Formula, Space group, Case, Functional, Volume per atom [Å3/atom], measured
cubic C, Ia-3, +2.4% (110) biaxial strain, PBEsol, 5.8, unstrained C (Fd-3m): volume 5.67 Å³/atom (diffraction)
monoclinic Mo2 S2 Sb1, P21/m, -3% strain applied along the [001] axis, PET-OMAD-S (machine-learned potential), 18.1, unstrained Mo2 S2 Sb1 (P21/m): volume 18.68 Å³/atom (diffraction)
orthorhombic Hf1 La1 N1 O2, Pmma, -, PBEsol, 13.9, -
trigonal Al1 O4 Sb1, P3121, -, MACE-MPA-0 (machine-learned potential), 15.7, -
cubic Hg2 Sr1 Tl1, Fm-3m, -, PET-OMAD-S (machine-learned potential), 26.6, -
cubic P2 Zn3, Pn-3m, -, LDA, 17.1, P2 Zn3 (P42/nmc): volume 18.59 Å³/atom (diffraction)
orthorhombic Al1 O6 Pb2 Ta1, Pmm2, -, PET-OMat-S (machine-learned potential), 12.6, -
rhombohedral N7 Sc5 Y2, R-3m, -, PET-OMat-S (machine-learned potential), 12.4, -
rhombohedral Ni1 Si4 Ti1, R-3m, -0.5% strain applied along the [11-20] axis, PBEsol, 14.4, -
monoclinic Ga2 In1 N3, Cm, +2% (100) biaxial strain, GFN1-xTB (tight binding), 14.6, -
Mg7Ti, Fm-3m, -, EAM (force field), 21.7, -
cubic Na1 Ni3 O12 Ti4, Im-3, -, PBE+U, 10.4, -
cubic Au1 In1 Pd1 Sb1, F-43m, -, r²SCAN, 20.4, -
trigonal Cd1 Mg1 O4 Zn2, P3m1, "P3m1 site ordering, fraction of unlike pairs = 30%", MACE-MPA-0 (machine-learned potential), 13.4, -
AlIn3Sb2Bi2, Fmm2, -2% uniaxial strain along [010], PBE, 29.6, -
Ti2Co2NiSi4, P3m1, -0.75% biaxial strain in the (11-20) plane, PBEsol, 13.6, -